Calculated properties

formula  symmetry  system  method  remark  result  expt.
HfSiO4 (hafnium silicate)  P21  biaxially strained by -1% in the (001) plane  B3LYP+D3(BJ)  -  calculated E_g 6.57 eV  unstrained HfSiO4 (amorphous): band gap = 6.0 eV
HfGeO4 (hafnium germanate)  Cmmm  biaxially strained by -3% in the (001) plane  LDA  without LO-TO splitting  maximum zone-center phonon frequency (no LO-TO splitting) 883 1/cm  -
Li4Mg2PbSn  R-3m  +3% strain applied along the [0001] axis  r2SCAN  -  calculated E_g 0.00 eV  -
GaS (gallium(II) sulfide)  P63/mmc  initialized in the wurtzite phase  PBE+D3(BJ)  -  DOS within ~0.2 eV of E_F 0.367 states/eV per atom; average Fermi velocity 6.565 10⁵ m/s; energy relative to the P-6m2 phase 282.9 meV/atom  -
F4GaTl  I-4m2  -  PBE  -  θ_D from elastic constants 127.2 K  -
Br3Cl3Cu2Tl2  Cm  -  LDA  -  DOS within ~0.2 eV of E_F 0.623 states/eV per atom  -
F2H2LiLu  R3m  -  SevenNet-l3i5+D3(BJ) (machine-learned potential)  -  lowest zone-centre optic mode frequency (negative when imaginary) -266.1 1/cm  -
MoRuTaW  F-43m  -  PBEsol  -  unit-cell edge length a 6.274 Å; mass per unit volume 15.11 g/cm^3; average nearest-neighbor distance ⟨d_NN⟩ 2.717 Å; shortest Ta nearest-neighbour distance 2.717 Å; d_max from Ta to its first coordination shell 2.717 Å  -
L10 FePd  -  -  CHGNet 0.3.0 (machine-learned potential)  doubtful: it relaxed to a cell whose proportions differ from the given one's by over 8%; without LO-TO splitting  maximum zone-center phonon frequency (no LO-TO splitting) 149 1/cm  -
CdSeSnTe  Pmm2  -  PET-MAD-S 1.6 (machine-learned potential)  -  mean atomic volume 29.6 Å^3/atom  -
SbI3  -  sheet  PET-MAD-S 1.6 (machine-learned potential)  without LO-TO splitting  maximum zone-center phonon frequency (no LO-TO splitting) 173 1/cm  -
LaLiO7Sb2  I-4m2  -4.5% (001) biaxial strain, out-of-plane dimension fixed  LDA  -  calculated E_g 0.71 eV  -
Cd4S2SeTe  P3m1  -  SevenNet-0+D3(BJ) (machine-learned potential)  -  Hill shear modulus 10.98 GPa; Young's modulus (Voigt–Reuss–Hill average) 30.68 GPa; C11 64.01 GPa; C12 43.69 GPa; C13 38.83 GPa; C33 76.05 GPa  -
Al4As7Ga3  R3m  sheared by +2.25% between the [1-100] and [0001] axes  PBE  -  average nearest-neighbor distance ⟨d_NN⟩ 2.477 Å; shortest Al nearest-neighbour distance 2.474 Å; d_max from Al to its first coordination shell 2.488 Å  -
Cd4SSeTe2  P3m1  P3m1 chemical order, 40% hetero-pairs  SevenNet-l3i5 (machine-learned potential)  -  E_rel (reference: P3m1 ordering, 20% unlike pairs) 1.418 meV/atom  -
CoO (cobalt(II) oxide)  R3m  -3% (0001) biaxial strain, out-of-plane dimension fixed  PBE+U  -  magnetic moment 0.00 Bohr magnetons per atom  -
Ga  I-43d  +0.5% biaxial strain in the (111) plane  revPBE+D3(BJ)  -  DOS within ~0.2 eV of E_F 0.395 states/eV per atom  -
Pt2BeGe  Fm-3m  -  PBE  -  DOS within ~0.2 eV of E_F 0.513 states/eV per atom; average Fermi velocity 6.211 10⁵ m/s  -
NaCl-type yttrium monosulfide  -  -  MACE-MPA-0 (machine-learned potential)  -  polycrystalline longitudinal sound velocity 5.702 km/s; polycrystalline transverse sound velocity 3.184 km/s; θ_D from elastic constants 381.0 K  longitudinal speed of sound = 5.794 km/s (single crystal, isotropic average of ultrasonic single-crystal elastic constants), transverse speed of sound = 3.181 km/s (single crystal, isotropic average of ultrasonic single-crystal elastic constants), Debye temperature = 387 K (NaCl structure, from elastic constants)
AlAuMn2  Pmmm  biaxially strained by +1.5% in the (001) plane  PBE  -  magnetic moment 1.60 Bohr magnetons per atom  -
SnSi2Ge3  P3m1  +2% biaxial strain in the (0001) plane  PET-OMAD-S (machine-learned potential)  -  mean atomic volume 24.2 Å^3/atom  -
CaMn2Pb2  I4/mmm  ferromagnetic configuration  LDA  -  DOS within ~0.4 eV of E_F 0.855 states/eV per atom; spin polarization near E_F -33.85 %; maximum spin magnetic moment on a single atom 3.556 Bohr magnetons  -
ZrO2 (zirconia)  Pca21  -  PBE  -  energy relative to the fluorite phase -47.18 meV/atom  -
Mg2O7Zn5  Cm  -  PBE  -  average electron effective mass 0.21 mₑ  -
ordered Cs0.5Rb0.5Br  P4/mmm  -  rSCAN  -  calculated smallest direct gap 4.803 eV  -
As2In5PSb2  Imm2  -  MACE-MPA-0+D3(BJ) (machine-learned potential)  -  Hill shear modulus 18.38 GPa; Young's modulus (Voigt–Reuss–Hill average) 49.24 GPa; Poisson's ratio from the Hill-averaged bulk and shear moduli 0.339; Vickers hardness predicted by an empirical model 2.776 GPa; polycrystalline longitudinal sound velocity 3.713 km/s; polycrystalline transverse sound velocity 1.831 km/s  -
SSeZr  P3m1  -  PBE+D3(BJ)  without LO-TO splitting  maximum zone-center phonon frequency (no LO-TO splitting) 309 1/cm  -
FeMnNiPt  Pmmm  sheared by +6.75% between the [100] and [010] axes  PBE  -  calculated E_g 0.00 eV  -
β-cesium chloride  -  -  r²SCAN+D3(BJ)  -  mean atomic volume 42.0 Å^3/atom  volume = 43.24 Å³/atom (diffraction)
Bi2CSe  Cm  -  SevenNet-l3i5 (machine-learned potential)  doubtful: this method may have relaxed the cell to another structure than the given one  formation energy per atom 0.63 eV/atom  -
ordered In0.5Ga0.5Se  R3m  -  PBE+D3  -  calculated E_g 0.24 eV  -
CaCl4Sn  P4/nmm  at 1 GPa  rev-vdW-DF2  -  volumetric strain -4.184 %  -